DFT results

DFT (PBEsol) gives ScInGa2O6 [R3] (uniaxial [1-100] strain of -1.2%) a calculated smallest direct gap of 2.894 eV.
hybrid DFT (HSE06) gives SnPtS4 [P3m1] a calculated smallest direct gap of 2.276 eV.
WC predicts that Ga5InN6 [P2/m] (with the lattice vectors of Sc5InN6) (remark: doubtful: the gap is so narrow that the bands may be crossed or inverted) has a calculated smallest direct gap of 0.602 eV.
HSE06@PBE gives WMoS4 [P-6m2] a calculated smallest direct gap of 2.083 eV. Experimentally, WMoS4 (alloy, P63/mmc) has a smallest direct gap of 1.85 eV (photoluminescence).
revPBE gives tetragonal PbTiO3 [P4mm] (+1.5% uniaxial strain along [110], other dimensions held) a calculated smallest direct gap of 2.992 eV.
B3LYP gives Cd2Zn2S3Se [P3m1] (+1.5% biaxial strain in the (0001) plane, other dimensions held) a calculated smallest direct gap of 2.123 eV.
vdW-DF-C09 predicts that WMo3S8 [Imm2] (+0.5% biaxial strain in the (010) plane) has a calculated smallest direct gap of 1.455 eV.
hybrid DFT (HSE06) gives spinel CdAl2Se4 (with the lattice vectors of CdCr2Se4) a calculated smallest direct gap of 2.470 eV. Experiment gives unstrained CdAl2Se4 (I-4) a band gap of 3.08 eV (13 K, optical energy gap).
DFT (PBEsol) predicts that MgCdZn2O4 [P3m1] (uniaxial [11-20] strain of +0.75%) has a calculated smallest direct gap of 0.381 eV.
hybrid DFT (HSE06) gives HfWO4 [P2_1] (+4.5% shear deformation between [100] and [010]) (remark: doubtful: the step to a band edge, which was taken from another method's bands, may not hold here) a calculated smallest direct gap of 0.337 eV.
r2SCANh predicts that Cd2Zn2Se2TeS [P3m1] has a calculated smallest direct gap of 0.854 eV.
mBJ predicts that AlGe2TaO6 [Fm-3m] (at 2 gigapascals) has a calculated smallest direct gap of 2.870 eV.
HSE06@PBE gives SnSiO4 [Cmmm] a calculated smallest direct gap of 3.729 eV.
DFT (LDA) gives In2Ga2SSe3 [P3m1] (under biaxial strain of -1.5% in the (0001) plane) a calculated smallest direct gap of 0.648 eV.
hybrid DFT (HSE06) gives a sheet of SnGeSb4Te8 (+2% biaxial strain in its plane) a calculated smallest direct gap of 0.956 eV.
revPBE+D3(BJ) predicts that InGa2Al3As6 [Cm] (under biaxial strain of -1.5% in the (001) plane) has a calculated smallest direct gap of 0.761 eV.